DFT results

Co5Pt [Cmmm]
functional: DFT (r2SCAN)
volume: 12 Å3/atom

zinc orthophosphate (Zn3(PO4)2) [P-1]
functional: hybrid DFT (HSE06)
volume: 11 Å3/atom
observed: Zn3(PO4)2 (C2/c): volume = 12.80 Å³/atom (diffraction)

PmCu2BS4 [I-42m]
functional: DFT (r2SCAN)
volume: 17 Å3/atom

Mg2GaSbN4 [I-4]
functional: DFT (r2SCAN)
volume: 13 Å3/atom